Computed values

In experiments on SnO2 (rutile, P42/mnm), the band gap is 3.8 eV (powder, UV-vis-NIR diffuse reflectance). Calculations on SnO2 [Fd-3m] with r²SCAN yield a calculated minimum direct band gap of 2.420 eV.
With GGA-PBE, we obtain for Bi2O2Te [I4/mmm] a cell volume per atom of 20.8 A^3/atom.
Calculations on Ba4HfZr3O12 [Im-3m] (+1% biaxial strain in the (001) plane) with DFT-LDA yield a calculated band gap Eg of 3.10 eV.
With GGA-PBEsol, we obtain for GeMgO2 [P21/m] (on the lattice of SnMgO2) an average nearest-neighbor distance of 1.998 angstrom and an average distance from the Ge site to its 4 nearest neighbors of 2.066 angstrom.